| formula | symmetry | system | experiment | method | remark | result |
|---|---|---|---|---|---|---|
| Ga2In5Sb3As4 | R3m | uniaxial strain ε = -3.6% along [0001] | - | BEEF-vdW | - | softest optical mode frequency at q = 0 (negative if unstable) 22.15 1/cm |
| Rb4I3BrF4 | Amm2 | - | - | r²SCAN+D3(BJ)-ATM | - | theoretical minimum direct band gap 2.039 eV |
| α-GeTe | - | - | GeTe (Fm-3m): volume = 27.16 Å³/atom (diffraction) | GGA-PBEsol | - | average volume per atom 26.2 Å³ per atom |
| Ti3Si | Pm-3n | - | - | LDA | - | ΔEf -0.53 eV atom⁻¹ |
| Mg4CsPAs2 | P4/mmm | - | - | r²SCAN | doubtful | electron band mass 0.36 mₑ |
| Ca3MgPAsI2 | Pm | - | - | GGA-PBEsol | - | density 3.700 g cm⁻³; average nearest-neighbor distance 2.854 Å; lattice constant a 7.311 Å; lattice parameter b 4.225 Å; c-axis lattice parameter 7.689 Å; conventional unit cell angle β 107.7 deg |
| LaRa2SbO6 | R-3 | uniaxial strain ε = -0.75% along [11-20] | - | r²SCAN | - | average volume per atom 16.6 Å³ per atom |
| GaRh2Co4Mo | P4/mmm | - | - | SevenNet-l3i5 (machine-learned potential) | - | stiffness matrix element C44 111.3 GPa; ω_max(Γ) of the simulation cell 247.8 1/cm; energy of mixing ΔE_mix (reference states: MoRh6Ga and MoCo6Ga, both in space group P4/mmm) 17.82 meV per atom; polycrystalline Poisson's ratio ν (Hill average) 0.311; longitudinal sound velocity vl (polycrystalline) 4.917 km/s; polycrystalline transverse sound velocity 2.574 km/s |
| CoB | Pnma | shear strain of +4.5% between the [001] and [010] directions | - | rVV10 | - | density of electronic states g(E) within roughly 0.2 eV on either side of the Fermi level 0.275 states/eV per atom; E_strain 10.07 meV per atom; shear stress 9.122 GPa |
| CaMnSe2O8 | C2/m | - | - | r²SCAN | without LO-TO splitting | highest phonon wavenumber at q = 0 (without LO–TO splitting) 941 1/cm |
| Ni3Cd2Si | R-3m | - | - | PBEsol+DMFT | - | largest local d moment surviving at long times in the paramagnet 0.055 μB; max. instantaneous d moment 0.939 μB; m*/m_band 1.284 |
| Sr4As | Pm-3m | - | - | GGA-PBEsol | - | Voigt–Reuss–Hill shear modulus 11.98 GPa; E_Hill 30.36 GPa; stiffness matrix element C11 48.01 GPa; stiffness matrix element C12 8.63 GPa; stiffness matrix element C44 8.49 GPa; unscreened plasma energy averaged over polarisation directions 1.943 eV |
| PdKO6Br | P312 | - | - | GGA-PBEsol | - | ΔEf -0.39 eV atom⁻¹ |
| Zn2MgSe3 | P-4m2 | - | - | LDA | doubtful: it includes the strain energy of another functional's geometry | ΔEf -0.84 eV atom⁻¹ |
| Co2CaSi2 | I4/mmm | with the lattice vectors of CaAg2Si2 | - | HSE | - | theoretical band gap 0.00 eV |
| VCu2AuSe4 | P-42m | - | - | r²SCAN+SOC | - | average volume per atom 23.3 Å³ per atom |
| La3SeS2 | P-3m1 | - | - | GGA-PBEsol | - | average volume per atom 25.4 Å³ per atom |
| ZnK2Cs2As2 | R-3m | - | - | SevenNet-0 (machine-learned potential) | - | softest optical mode frequency at q = 0 (negative if unstable) 33.38 1/cm |
| ZnCd2Mg2Se5 | I-4m2 | - | - | r²SCAN | - | mh* (harmonic average over directions) 0.420 mₑ |
| TlBiSe3 | R3m | - | - | r²SCAN+D3(BJ) | - | electron band mass 0.24 mₑ |
| Cd3SSeTe | P3m1 | - | - | PET-OMat-S (machine-learned potential) | - | average volume per atom 30.6 Å³ per atom |
| Hf2TiS6 | C2/m | - | - | HSE12 | - | theoretical minimum direct band gap 1.657 eV |
| Sr2Cu2HfSe5 | C2/m | - | - | r²SCAN | - | Voigt–Reuss–Hill shear modulus 26.82 GPa; E_Hill 68.68 GPa; polycrystalline Poisson's ratio ν (Hill average) 0.280; longitudinal sound velocity vl (polycrystalline) 3.761 km/s; polycrystalline transverse sound velocity 2.078 km/s |
| VZrHf2N4 | Pmm2 | - | - | r²SCAN | - | ΔEf -1.61 eV atom⁻¹ |
| Cu2AgSbTe4 | I-42m | - | - | r²SCAN | - | average volume per atom 29.5 Å³ per atom |
| In4NPSbAs | I-4 | - | - | PET-OMat-S (machine-learned potential) | - | polycrystalline transverse sound velocity 2.249 km/s; elastic Debye temperature θD 252.0 K |
| zinc-blende BeS | - | - | - | rMGGAC | - | theoretical minimum direct band gap 6.639 eV |
| ScIn2AlN4 | I-4 | - | - | LDA | - | softest optical mode frequency at q = 0 (negative if unstable) 139.5 1/cm |
| CdSnS2 | C2 | - | - | GGA-PBEsol | doubtful | average nearest-neighbor distance 2.588 Å; lattice parameter b 4.417 Å; c-axis lattice parameter 6.605 Å |
| zinc-blende GaP | F-43m | - | band gap = 2.35 eV (zincblende, 0 K) | CAM-B3LYP | - | theoretical band gap 5.02 eV |
| VBaO2H | P4/mmm | - | - | r²SCAN+SOC | - | density of electronic states g(E) within roughly 0.2 eV on either side of the Fermi level 0.340 states/eV per atom; largest single-site spin moment (m_max) 1.829 μB; largest magnitude of the atomic orbital moment μL 0.018 μB |
| C2BiO3 | C2/m | under biaxial strain of -2.4% in the (100) plane, other dimensions fixed | - | rVV10 | - | theoretical band gap 1.87 eV |